Calculated properties

| Formula | Symmetry | Case | Functional | Remark | Result | expt. |
|---|---|---|---|---|---|---|
| CaMgP2Se6 | R3 | - | HSE06 | - | calculated energy band gap 3.0 eV | - |
| Pt2TeSe | R3m | - | r2SCAN | - | atomic volume 22 Å3/atom | - |
| VCoSi | P-62m | - | r2SCAN | - | atomic volume 12 Å3/atom | VCoSi (Pnma): volume 12.23 Å³/atom (293 K, diffraction) |
| NdHf3S6 | I41/amd, No. 141 | - | r2SCAN+rVV10 | - | 633 nm reflectivity contrast between light polarizations 0 points; mean interband contribution to Im ε between 800 and 2500 nm 13.9; spectrally averaged (700–1350 nm) volume-normalised absorption of a small nanosphere in water 26.2 μm² per μm³; spectrally averaged (400–700 nm) volume-normalised absorption of a small nanosphere in water 11.3 μm² per μm³ | - |
| sodium holmium fluoride | I41/a, No. 88 | gap: HSE06, wavelength: 589, thickness: 500 | r2SCAN with independent particles and HSE06's gap, where absorption reaches 1 per μm | 0.42 eV above the gap | photon energy at which the absorption coefficient reaches 1 μm⁻¹ 9.76 eV | - |
| Rb2ThSe3 | C2/m, No. 12 | - | r2SCAN+rVV10 | - | net spin moment 0.0 μ_B/atom | - |
| Ag2InGaTe4 | I-4 | temperature: 600, bands: hse06, carriers: holes, doping: 19 | AMSET without the carriers' screening of phonons (r2SCAN's bands fitted to HSE06's, with spin-orbit coupling) | - | AMSET-predicted Seebeck coefficient α at nh = 10¹⁹ cm⁻³ and T = 600 K 360 μV/K; maximum p-type power factor at 600 K from AMSET 17.1 μW/(cm K²); maximum p-type power factor along the best axis at 600 K from AMSET 17.4 μW/(cm K²); AMSET p-type PF_best/PF_worst at 600 K and the optimal doping for the best axis 1.0; dimensionless figure of merit at 600 K, optimized over hole concentration, for an assumed phonon thermal conductivity 0.64 | - |
| NaLiZnS2 | P3m1, No. 156 | - | r2SCAN | - | calculated minimum direct band gap 2.47 eV | NaLiZnS2 (alloy, P-3m1): band gap 3.41 eV (UV-Vis transmission) |
| Mg2NiZnGeSi | Pmm2, No. 25 | spin-orbit: if heavy | r2SCAN | - | lowest principal resistivity ρ_min at room temperature (phonon scattering only) 8.64 uOhm cm; ratio of the largest to the smallest principal resistivity 2.07; r2SCAN Ziman electron-phonon resistivity at 77 K, SOC-corrected where applicable 1.55 uOhm cm; r2SCAN phonon-limited temperature coefficient of resistivity α at room temperature with any correction for spin-orbit coupling 0.374 % per K; Drude relaxation time at room temperature (r2SCAN, with any spin-orbit correction) 16.0 fs; unscreened free-carrier plasma energy (r2SCAN meta-GGA, any SOC correction included) 5.27 eV | - |
| YFeB4 | Pbam, No. 55 | - | r2SCAN | - | atomic volume 10 Å3/atom | - |
| Be2PN3 | Cc, No. 9 | - | HSE06 | - | E_f -1.1 eV/atom | - |
| ScHfCN | P4/mmm, No. 123 | - | r2SCAN | - | E_f -1.6 eV/atom | - |
| In2GaSiS3 | P-3m1, No. 164 | - | an optimally tuned hybrid (PBE-based, with a spin-orbit correction) | - | calculated energy difference ΔEg between the smallest direct and fundamental band gaps using the optimally tuned (OT) hybrid 0.00 eV | - |
| Pd2Au3 | C2/m, No. 12 | - | PBEsol | - | D_calc 16.73 g/cc; E_compound − E_competing phases -3 meV/atom; DOS at the Fermi level 0.33 per eV per atom | - |
| boron nitride | R-3m, No. 166 | - | HSE06 | - | calculated energy band gap 5.4 eV | BN (phase not stated): band gap 6.4 eV (300 K, indirect) |
| Tl2HgSe2 | I4/mmm | - | HSE06 | - | calculated energy band gap 0.5 eV | - |
| orthorhombic zinc metasilicate pyroxene | - | - | r2SCAN | - | E_f -2.5 eV/atom | formation enthalpy -1232 kJ/mol, or -2.554 eV/atom (orthorhombic) |
| Sc2Hf5N7 | I4/mmm, No. 139 | - | r2SCAN | - | D_calc 11.15 g/cc; E_compound − E_competing phases 26 meV/atom; atomisation energy per atom 7.29 eV/atom; DOS at the Fermi level 0.25 per eV per atom | - |
| Sm2Zr3O9 | P-1 | - | r2SCAN | without LO-TO splitting | highest optical phonon frequency at Γ 795 cm-1 | - |
| silicon ditelluride | I-42d, No. 122 | temperature: 300 | Boltzmann equation in r2SCAN | - | mean phonon thermal conductivity at room temperature calculated with the r2SCAN functional 3.26 W m-1 K-1; 300 K lattice thermal conductivity (LTC) in the lowest-κ direction from r2SCAN Boltzmann transport calculations 3.09 W m-1 K-1; κL anisotropy (max/min) at room temperature from the r²SCAN phonon BTE 1.17; average phonon linewidth-to-frequency ratio at room temperature from the Boltzmann transport equation with r2SCAN 0.72 %; ratio of coherence conductivity κc to total lattice thermal conductivity κL at room temperature (BTE with the r2SCAN functional) 1.61 % | - |
| Sm3Ni2B2N3 | I4/mmm, No. 139 | - | phonons alone in r2SCAN, at 300 K | - | r2SCAN electron mean free path at room temperature 6.3 nm | - |
| Cs2TeSeS (10-1) surface | Cc, No. 9 | - | r2SCAN+rVV10 | - | specific surface energy 0.3 J/m2 | - |
| Ca2Ta2O6F | Fd-3m, No. 227 | - | r2SCAN | - | maximum on-site magnetic moment 0.17 μ_B; saturation magnetic polarisation Js 0.08 T; abs(P(EF)) 83 %; lowest energy among non-FM spin configurations, referenced to FM 19 meV per magnetic atom | - |
| Ni3ZnAlGe5 | Immm | - | r2SCAN | - | atomic volume 15 Å3/atom | - |
| AgScSe2 | Fd-3m, No. 227 | - | r2SCAN | - | E_f -1.2 eV/atom | - |
| BiCuTe2 | R3m, No. 160 | temperature: 300, bands: hse06, doping: 20 | Boltzmann transport at a constant relaxation time (r2SCAN's bands fitted to HSE06's, with spin-orbit coupling) | - | S (n-type, 10²⁰ cm⁻³, 300 K, constant τ) -40 μV/K; conductivity effective mass at an electron concentration of 10²⁰ cm⁻³ and 300 K 0.24 mₑ; complexity factor (n-type, 10²⁰ carriers/cm³, 300 K) 1.3; S (p-type, 10²⁰ cm⁻³, 300 K, constant τ) 112 μV/K; transport effective mass of holes for p = 10²⁰ cm⁻³ at room temperature 0.39 mₑ; p-type Nv*K* at room temperature and a carrier density of 10²⁰ cm⁻³ 3.5 | - |
| TlNi4O8 (100) surface | I4/m, No. 87 | - | r2SCAN | - | work function 6.1 eV | - |
| Zr8S | P63/mcm, No. 193 | - | r2SCAN | - | D_calc 6.24 g/cc; E_compound − E_competing phases 218 meV/atom; atomisation energy per atom 5.59 eV/atom; DOS at the Fermi level 0.95 per eV per atom | - |
| Zr6Ti2Re (010) surface | C2/m, No. 12 | - | r2SCAN | - | specific surface energy 1.8 J/m2 | - |
| Bi3Ir8Sb5Se6S2 | P1 | - | r2SCAN with the gap of HSE06, with independent particles | - | extinction coefficient κ of the film at a wavelength of 365 nm 2.46; film refractive index at 365 nm 4.09 | - |
| tantalum hemicarbide (10-14) surface | R-3m, No. 166 | - | r2SCAN+D4 | - | work function 4.1 eV | - |
| VB2O4 | C2/c, No. 15 | - | r2SCAN+U | - | K0 203 GPa | - |